At the HSE level, Ir4Zn3Sn (I4/mmm) shows an elastic stiffness constant C33 of 342.3 GPa, an elastic stiffness constant C44 of 122.6 GPa, a ν_VRH of 0.302, a longitudinal sound velocity vl (polycrystalline) of 4.824 km s⁻¹, a vt (polycrystal) of 2.568 km s⁻¹ and a Debye temperature from elastic constants of 351.7 K. At the r²SCAN level, Co5Al4 (I4/mmm) (under biaxial strain of -3% in the (001) plane) shows a magnetic moment of 0.50 Bohr magnetons per atom. As measured, CO2 (Pa-3) has a volume of 14.82 Å³/atom (150 K, diffraction). At the optB88-vdW level, CO2 (P42/mnm) shows a cell volume per atom of 13.7 Å^3/atom. According to HSE, Ta5Sb (P-62m) (remark: doubtful: it includes the strain energy of another functional's geometry) has a structural energy difference relative to the P2/m form of 271.8 meV per atom. According to v2-sregTM, FeAuSb4 (P2/m) (under biaxial strain of -3% in the (001) plane) has an electronic density of states near the Fermi level (within about 0.2 eV) of 0.387 states/eV per atom. According to SCAN, Ca2IrZnC (P4/mmm) has an electronic density of states near the Fermi level (within about 0.2 eV) of 0.425 states/eV per atom. According to optB88-vdW, C2H7ClN4O5 (P2_1/c) (under 2 GPa) has a calculated lowest direct band-gap energy E_dir of 4.944 eV. According to PBEsol+DMFT, CoSbSe4 (C2/m) has a maximum dynamically screened moment of a d shell in the paramagnetic state of 0.082 μ_B, an instantaneous d-shell moment (maximum over sites) of 1.383 μ_B and a quasiparticle mass renormalization of 1.124. According to PET-MAD-S 1.6 (machine-learned potential), ZrIr6Al (P4/mmm) (+2% uniaxial strain along [001]) has a cell volume per atom of 14.9 Å^3/atom. At the rev-vdW-DF2 level, Sr2CaBr6 (C2/m) (+0.75% uniaxial strain along [001]) shows an E(ε) − E(0) of 0.176 meV per atom and a uniaxial stress (tension positive) of 0.228 GPa. At the DD-r2SCANH level, wurtzite-derived BeSiN2 (under biaxial strain of -1.5% in the (010) plane) shows a calculated Eg of 7.44 eV. According to GGA-PBEsol, GdRhGa (P-62m) has an electronic density of states near the Fermi level (within about 0.2 eV) of 0.683 states/eV per atom, a spin polarization P close to the Fermi level of -1.06 % and a max. atomic spin moment ms of 6.797 μ_B. According to SevenNet-0 (machine-learned potential), Co5Ni (Cmmm) has a cell volume per atom of 10.9 Å^3/atom. According to r²SCAN, La6InPb2 (P-62m) has a calculated Eg of 0.00 eV. According to MACE-MPA-0 (machine-learned potential), Cs2CdGeO4 (I-4) has a cell volume per atom of 20.6 Å^3/atom. According to GGA-PBEsol, wolframite-type ScNbO4 (P2/c) has a cell volume per atom of 11.5 Å^3/atom.